DFT results

crystal & symmetry & system & measured & theory & remark & result \\
\hline
ordered W0.4Mo0.6C & P-6m2 & - & - & r2SCAN+rVV10 & - & volume 10.3 Å³ per atom \\
MgRhSb & F-43m & - & - & PBEsol & - & lowest optical phonon at the zone centre (negative if imaginary) 170.4 cm⁻¹ \\
AgLa & Pm-3m & - & - & r2SCAN & - & density of states within about 0.2 eV of the Fermi level 0.845 states/eV per atom; mean Fermi velocity 5.283 10⁵ m/s \\
RuSn2 & I4/mcm & - & - & r2SCAN & - & lowest optical phonon at the zone centre (negative if imaginary) 80.72 cm⁻¹ \\
RbInO2 & R-3m & +3% uniaxial strain along [0001] & - & r2SCAN+rVV10 & - & volume 15.7 Å³ per atom \\
Mg6SO3Se2 & P1 & - & - & HSE06 & - & formation energy -1.93 eV per atom \\
WPd3 & I4/mmm & on the lattice of NbPd3 & - & PBEsol & - & lowest optical phonon at the zone centre (negative if imaginary) 109.0 cm⁻¹ \\
LiSrSb & P4/nmm & - & - & PET-MAD-S 1.6 (machine-learned potential) & - & elastic constant C44 33.76 GPa; Poisson's ratio (Hill average) 0.191; longitudinal speed of sound in a polycrystal 4.087 km/s; transverse speed of sound in a polycrystal 2.527 km/s; elastic Debye temperature 274.1 K \\
RbAuF6 & R-3 & - & - & vdW-DF-C09 & without LO-TO splitting & highest zone-center phonon frequency 593 cm⁻¹ \\
Cs2KAt3 & P-3m1 & on the lattice of Rb2KAt3 & - & TM & - & calculated band gap 3.25 eV \\
Nb2CrCN2 & Pm & - & - & PET-OMat-S (machine-learned potential) & - & volume 10.3 Å³ per atom \\
TiAu5 & P-62m & on the lattice of ScAu5 & - & r2SCAN & - & resistivity from phonons at 300 K (in the basal plane) 39.63 μΩ cm; resistivity from phonons at 300 K (along c) 37.32 μΩ cm; electron-phonon coupling constant λ 0.778; electrons' mean free path at 300 K 3.764 nm \\
BaSr2Ga & P4mm & - & - & WC & - & calculated band gap 0.00 eV \\
CsRbOsO2F4 & Cm & +3% biaxial strain in the (001) plane, other dimensions held & - & PBEsol & - & calculated smallest direct gap 1.218 eV \\
In2PdNi & P4/mmm & - & - & PBEsol & without LO-TO splitting & highest zone-center phonon frequency 194 cm⁻¹ \\
InAl3P2Sb2 & Cm & - & - & BEEF-vdW & - & formation energy -0.29 eV per atom \\
InTe & Pnnm & - & InTe (Fm-3m): volume 29.22 Å³/atom (diffraction) & PBEsol & - & volume 29.1 Å³ per atom \\
La2AgMg & Amm2 & on the lattice of Sr2AgMg & - & MS-PBEl & - & density of states within about 0.2 eV of the Fermi level 1.896 states/eV per atom; mean Fermi velocity 1.664 10⁵ m/s \\
CuCNSe & R3m & - & - & vdW-DF-cx & - & volume 20.1 Å³ per atom \\
RbPbSbBr2Cl4 & C2 & - & - & revTPSS & - & mean electron effective mass 0.81 electron masses \\
Al5P2SbAs2 & C2 & - & - & vdW-DF-C09 & - & energy of mixing from Al5P2As3 and Al5P2Sb3 in the C2 structure 8.310 meV/atom \\
Ti4InC2As & P-6m2 & - & - & HSE06 & - & calculated band gap 0.00 eV \\
InYScAl & F-43m & - & - & LDA & - & formation energy -0.48 eV per atom \\
BaAg2SnS2Se2 & C2 & - & - & LDA & doubtful: it includes the strain energy of another functional's geometry & formation energy -0.77 eV per atom \\